Computed values

| formula | symmetry | method | result | measured |
|---|---|---|---|---|
| C10H12BrNO3 | P21 | HSE06 | calculated bandgap 4.39 eV | - |
| monoclinic C5H5CdIN6O | P21/c, monoclinic | r2SCAN+rVV10 | conduction-band mass along the layers 6.1 m_e; DOS effective mass m_d* of the conduction band 8.8 m_e; N_c at room temperature 6.5e+20 cm⁻³; energy separation between the two lowest conduction bands 0.00 eV; effective mass of a hole (m*_h) 18 m_e; hole mass m_h along the layers 13 m_e | - |
| monoclinic C10H24N2NiO6 | C2, monoclinic | r2SCAN+rVV10 | atomic volume 8.5 Å³ per atom | volume = 8.98 Å³/atom (293 K, diffraction) |
| orthorhombic LaPd2Au10 intermetallic | Fmmm, orthorhombic | r2SCAN | imaginary dielectric function ε_2 (interband only) at 3 eV 11; imaginary dielectric function ε_2 (interband only) at 5 eV 5.5 | - |
| PdVF6 | P-1 | HSE06 | calculated bandgap 3.12 eV | - |
| monoclinic lithium thallium manganese bromide LiTlMn2Br6 | C2/c, monoclinic | r2SCAN+U+rVV10 | maximum integrated spin magnetization within an atomic sphere 4.41 μB; average spin splitting in the highest 1 eV of occupied states 0.035 eV; mean spin-splitting energy over the first 1 eV of the unoccupied bands 0.024 eV; E(best non-AM order) − E(best AM order) -0.1 meV per magnetic atom | - |
| monoclinic CaGa2O4 | - | r2SCAN | average QTAIM charge of Ca 1.64 e; average QTAIM charge of Ga 1.91 e; average QTAIM charge of O -1.36 e | - |
| hexagonal lanthanum gold arsenide LaAuAs | P63/mmc, hexagonal | r2SCAN | reflectance at 450 nm 46 %; reflectance at 550 nm 39 %; reflectance at 633 nm 47 %; reflectance at 650 nm 50 % | - |